Calculated properties

At the PET-OMAD-S+D3(BJ) (machine-learned potential) level, GaAl5In2Te4S4 (space group Cm) ((100) plane strained biaxially by +2.4%) shows an average volume per atom of 25.4 Å³/atom. At the HSE06 level, B8 AlAs ((0001) plane strained biaxially by -2%) shows an average volume per atom of 17.5 Å³/atom. In the lab, unstrained AlAs (F-43m) shows a volume of 22.67 Å³/atom (diffraction). According to PET-OMat-S (machine-learned potential), SnInCu2 (space group Pmmn) (initial space group Pmmn) has an average volume per atom of 19.2 Å³/atom. At the MACE-MPA-0 (machine-learned potential) level, Al2Cu4Co (space group I4mm) shows an average volume per atom of 12.8 Å³/atom. At the rigid-ion Morse (force field) level, Zn2CaO3 (space group Immm) (10 GPa) shows an average volume per atom of 10.4 Å³/atom. According to PET-MAD-S 1.6 (machine-learned potential), GaInCd2Pt4 (space group P4/mmm) has an average volume per atom of 16.6 Å³/atom. According to PBEsol, Ba4SnGeBi4 (space group Cm) ((010) plane strained biaxially by +2.4%) has an average volume per atom of 37.8 Å³/atom. At the r2SCAN level, SnZn2Co2Si (space group Amm2) shows an average volume per atom of 15.1 Å³/atom.